First-principles data

GFN1-xTB (tight binding) predicts that B3N2P (space group Cm) (+2.4% uniaxial strain along [010], other dimensions held) (remark: doubtful) has an electron effective mass of 1.78 m_e.

DFT-PBE gives Fe4Co3Pt (space group Cmmm) (+2% uniaxial strain along [010], other dimensions held) (remark: doubtful) an energy relative to the unstrained cell of 3.185 meV/atom.

DFT-PBE gives ZrSi5N8 (space group R-3m) a volume of 9.5 Å³/atom.

MACE-MPA-0 (machine-learned potential) predicts that Ti3Nb3Al2C4 (space group P-3m1) (+2% biaxial strain in the (0001) plane) has a volume of 13.5 Å³/atom.

AM05 gives TeSe2 (space group P43212) (+2% biaxial strain parallel to (110)) an electron effective mass of 0.26 m_e.

PBE+D3(BJ) gives BeIBr (space group Ima2) a volume of 30.4 Å³/atom.

DFT-PBEsol gives LiPdGa2 (space group Fm-3m) a volume of 14.1 Å³/atom. In experiments on it, the volume is 13.87 Å³/atom (diffraction).

DFT-PBEsol predicts that CoNiSi4 (space group R-3m) has a lattice constant a of 3.770 Å, a lattice constant c of 37.05 Å, a density of 5.025 g/cm³, a mean distance to the nearest neighbour of 2.280 Å, a shortest distance from Co to its first shell of neighbours of 2.245 Å and a longest distance from Co to its first shell of neighbours of 2.321 Å.

DFT-PBE gives Mg6ZnO7 (space group R-3m) a lattice constant a of 3.014 Å, a lattice constant c of 51.63 Å, a density of 3.965 g/cm³, a mean distance to the nearest neighbour of 2.125 Å, a shortest distance from Mg to its first shell of neighbours of 2.111 Å and a longest distance from Mg to its first shell of neighbours of 2.129 Å.

PET-OMat-S (machine-learned potential) gives Ti2PtCu (space group P4/mmm) a lowest optical phonon at the zone centre (negative if imaginary) of 97.39 cm⁻¹.

DFT-PBEsol gives SnO (tin monoxide) (space group R-3m) (at the lattice parameters of NiO) an elastic constant C11 of 824.6 GPa, an elastic constant C12 of 812.2 GPa, an elastic constant C13 of 1028 GPa, an elastic constant C33 of 590.1 GPa and an elastic constant C44 of 240.8 GPa.

rev-vdW-DF2 gives SnWSeTe3 (space group P3m1) (at 1 GPa) a density of states within about 0.2 eV of the Fermi level of 0.389 states/eV per atom.

DFT-PBEsol gives Sb3GaAs4 (space group P3m1) a density of states within about 0.2 eV of the Fermi level of 0.330 states/eV per atom.

DFT-PBEsol predicts that In2GaYN4 (space group Pm) has a hole mass (harmonic mean over directions) of 1.926 m_e.

DFT-HSE06 gives tetragonal barium titanate (space group P4mm) (at the lattice parameters of PbTiO3) a calculated smallest direct gap of 4.004 eV. As measured, unstrained BaTiO3 (tetragonal, P4mm) has a smallest direct gap of 3.13 eV (single crystal, 298 K, from k^2 extrapolation, optical absorption edge).

DFT-PBE predicts that a sheet of PbSnGeTe4 (+1.6% biaxial strain in its plane) has a density of states within about 0.2 eV of the Fermi level of 0.515 states/eV per atom.

PBE+rVV10L predicts that a freestanding sheet of ReMoS4 (ΔL/L0 = +1.6% along the in-plane direction orthogonal to a shortest lattice vector, other dimensions clamped) has a density of states within about 0.2 eV of the Fermi level of 0.495 states/eV per atom.

DFT-PBE gives AgCuAl (space group P3m1) (remark: doubtful: the k-mesh, or the interpolation on it, may be too coarse) a density of states within about 0.2 eV of the Fermi level of 0.296 states/eV per atom.

PBE+U gives Ca2HfMnO6 (space group Fm-3m) a lattice constant a of 7.857 Å.

EAM (force field) predicts that Fe3Ni2 (space group Fmmm) (-0.5% biaxial strain in the (001) plane) has a volume of 11.2 Å³/atom.

PBE+D3(BJ) predicts that O3-nickel dioxide (+1.2% biaxial strain parallel to (0001)) has a volume of 11.1 Å³/atom.

DFT-PBEsol predicts that antifluorite lithium telluride (space group Fm-3m) (-4.5% uniaxial deformation along [001], cell otherwise fixed) has a mean distance to the nearest neighbour of 2.751 Å, a shortest distance from Li to its first shell of neighbours of 2.751 Å and a longest distance from Li to its first shell of neighbours of 2.751 Å.

DFT-PBEsol gives Sc4IrPtGa2 (space group R-3m) a volume of 17.4 Å³/atom.

DFT-r2SCAN gives Mg3Zn3SSe5 (space group Cm) (+2.25% biaxial strain in the (001) plane, other dimensions held) a hole mass (harmonic mean over directions) of 0.450 m_e, an energy relative to the unstrained cell of 9.704 meV/atom and a mean in-plane stress, positive in tension of 2.821 GPa.